Calculated properties

Hg5Se(3 1 -1) in C2/m, No. 12 by r2SCAN+rVV10 => WF 4.51 eV
C49 TiSi2 in Cmcm, No. 63 by DFT-r2SCAN => average volume per atom 14.2 Å³ per atom [measured: TiSi2 (Fddd): volume 14.14 Å³/atom (diffraction)]
β-ThSiO4 by py-sc-fermi, on r2SCAN's energies with HSE06's band edges => depth of the electron chemical potential below the bottom of the conduction band at 300 K 1.55 eV, log₁₀ ND (dissolved donors, cm⁻³) 18.5
Sr2GeO4(0 0 1) in P2_1/c, No. 14 by DFT-r2SCAN (remark: about 1.2 eV more on a face of like energy) => electron affinity at the semilocal level 0.18 eV, VBM depth below vacuum (semi-local functional) 4.68 eV
Sc2AsTe in R-3m, (10-14) surface by r2SCAN+rVV10 => surface energy σ 0.74 J m⁻²
K2ZnGeTe4 in I-42m by r2SCAN+rVV10 => shear modulus G 14 GPa, modulus of elasticity 36 GPa
Cu2GeTeS2(1 3 -1) in Cc, No. 9 by DFT-r2SCAN => surface energy σ 0.35 J m⁻²
SnInF3 in Cm, No. 8 by r2SCAN+rVV10 => E_f -2.18 eV atom⁻¹
MnCu12Ga3 in P4/mmm by DFT-r2SCAN => average volume per atom 12.2 Å³ per atom
Sr3As2O8 in R-3m, No. 166 by DFT-r2SCAN => shear modulus G 44 GPa, modulus of elasticity 115 GPa
CuSbTe(1 0 0) in C2/m, No. 12 by optB86b-vdW => WF 4.10 eV
Mo7TeF48(1 1 1) in Im-3m, No. 229 by r2SCAN+rVV10 => surface energy σ 0.01 J m⁻²
o-Ni4B3 by DFT-r2SCAN => magnetization M 0.00 μ_B/atom
PtBiS in P2_13, No. 198, neutral S vacancy by DFT-r2SCAN => change in net magnetic moment per vacancy 0.00 μ_B
AlGa2InO6 in Cm, No. 8 by DFT-HSE06 => calculated band gap Eg 4.02 eV
AgMg3Al4(HPO4)4(PO4)4·8H2O in P1, No. 1 by DFT-r2SCAN => shear modulus G 26 GPa, modulus of elasticity 64 GPa
layered perovskite Ti2Ca3O7(0 0 1) by DFT-r2SCAN => surface energy σ 1.14 J m⁻²
La3Si2O in C2/c, No. 15 by DFT-r2SCAN => average volume per atom 25.3 Å³ per atom
CuCoZr4(1 0 0) in P4/mcc, No. 124 by the study of adsorption in HSE06+D4 (starting from r2SCAN's structures) => ΔE_ads of H (HSE06-D4) -1.19 eV, OH adsorption energy (HSE06+D4) -2.31 eV, HSE06+D4 adsorption energy difference ΔE_H* − ΔE_OH* 1.11 eV
Pd5PbSe2 in I4/mmm by r2SCAN+rVV10 => magnetization M 0.00 μ_B/atom
ScPd6Sn in Fm-3m by DFT-r2SCAN => E_f -0.68 eV atom⁻¹
Ir16CoSi15 in Cm, No. 8 by DFT-r2SCAN => B0 224 GPa
Hf4CuSi3 in Pmm2 by r2SCAN+rVV10 => elongation of the equilibrium crystal habit 1.03, flatness of the Wulff polyhedron 1.02, average surface energy of the equilibrium crystal shape 2.093 J m⁻², E_f of a 5 nm nanoparticle -0.447 eV atom⁻¹, equilibrium morphology sphericity 0.90
Al3Zn3Hf2 in Pmmm, No. 47 by DFT-r2SCAN => elongation of the equilibrium crystal habit 1.01, flatness of the Wulff polyhedron 1.021, largest {hkl} Wulff area fraction 25 %, average surface energy of the equilibrium crystal shape 1.90 J m⁻², E_f of a 5 nm nanoparticle -0.161 eV atom⁻¹, equilibrium morphology sphericity 0.97
Ga2SrTe2Se2 in Cccm, No. 66 by DFT-HSE06 => calculated band gap Eg 1.73 eV
L21 SnFeRh2(3 3 1) by DFT-r2SCAN => WF 4.34 eV
Cu2FeGeSe4 in I-42m, (001) surface by DFT-r2SCAN (remark: may be polar) => surface energy σ 0.78 J m⁻²
stannite Cu2ZnSiTe4 in I-42m, (001) surface by band alignment (HSE06, as a correction to r2SCAN+rVV10) (remark: about 0.3 eV more on a face of like energy) => band-edge overpotential for oxygen evolution χ(O₂) at pH 7 (HSE06) -0.48 eV, min(HER margin, OER margin) at pH = 7 (HSE06, most stable surface) -0.48 eV
L21 AlNi2Sc(3 3 1), spin polarization neglected by DFT-r2SCAN => WF 3.65 eV
Zr3Gd4O12 in P-1, No. 2 by DFT-HSE06 => calculated band gap Eg 5.77 eV
Th5AsSe4 in Immm by DFT-PBEsol => E_f -1.57 eV atom⁻¹
MoNbO4 in Cmmm, No. 65 by r2SCAN+U+rVV10 => smallest principal effective mass of holes 1.06 mₑ, largest principal effective mass of holes 3.35 mₑ, abs(Ev↑ − Ev↓) 0.00 eV, energy separation between the highest and second-highest valence bands at the VBM k-point 0.51 eV